Calculated properties

The (100) surface of Pb2SnSeTe2 [Imm2] (6.7 Å film) was studied in r²SCAN, where its ionization potential equals 4.3 eV.
Within GGA-PBE, rock-salt MgO(110) (10.5 Å film) is found to have an electron affinity of 2.6 eV. Experiment gives MgO (Fm-3m) an electron affinity of 0.85 eV.
Within GGA-PBE, GaInPSb(11-20) [No. 156] (8.5 Å film) is found to have a surface energy of 0.2 J/m2.
An ultrathin sheet of Mo3S2SeTe3 was studied in r²SCAN (remark: doubtful), where its ionization potential equals 4.7 eV.
Within LDA, P_S in Mo2STe3 [No. 164] (16.7% P) is found to have a calculated gap between filled and empty levels of 0.000 eV.
Within GGA-PBEsol, Al_Mg in MgO2Zn [No. 160] (14.3% Al) is found to have a calculated widest gap near the Fermi level of 1.451 eV and a calculated gap between filled and empty levels of 0.000 eV. Measurements on MgO2Zn (alloy, P63mc) find a band gap of 4.5 eV (film).
tetragonal Al3Zr(100) (6.0 Å film) was studied in GGA-PBE, where its surface energy equals 1.7 J/m2.
Within r²SCAN, a neutral As vacancy (next to 1 Al and 3 Ga) in GaAlNAs [P3m1] (32-atom cell) (remark: doubtful) is found to have a density of states within about 0.4 eV of the Fermi level of 0.203 states/eV per atom.
Within GGA-PBE, a neutral Zr vacancy in ZrO2 [Pbcn] (24-atom cell) is found to have a mean outward shift of the defect site's first shell of neighbours of 0.214 Å and a largest shift of a host atom of 0.422 Å.
Neutral V_Al (next to 8 Al, 3 Nb and 1 Ta) in Al6NbTa [No. 12] (24-atom cell, from the pure elements) was studied in r²SCAN (remark: doubtful: it includes the strain energy of another functional's geometry), where its formation energy equals 3.0 eV.
Within LDA, the (100) surface of PdNiGe2 [Pmn21] (7.1 Å film) (remark: doubtful: it includes the strain energy of another functional's geometry) is found to have a surface energy of 1.5 J/m2.
A slab cut parallel to the (110) plane of ClK (about 9 Å thick, with Rb for the outermost K) was studied in HSE06@PBE, where its ionization potential equals 6.6 eV.